Simulation summary

* AuSb2 (gold diantimonide) in Fm-3m: PBEsol avg. NN distance rNN 2.932 angstrom, a-axis length 6.772 angstrom, Sb-site bond length averaged over the 4 nearest neighbours 2.932 angstrom [experiment: a = 6.656 Å (diffraction)]
* SrPbBr4 in P4/nmm, at 8 GPa: PET-MAD-S 1.6+D3(BJ) (machine-learned potential) cell volume per atom 25.6 A^3/atom
* PbSiGe2 in Cm: PBEsol DOS near EF (about ±0.4 eV) 0.171 states/eV per atom
* WSe2 (tungsten(IV) selenide), nanosheet, on the lattice of WS2: HSE06@PBE calculated smallest direct gap 2.726 eV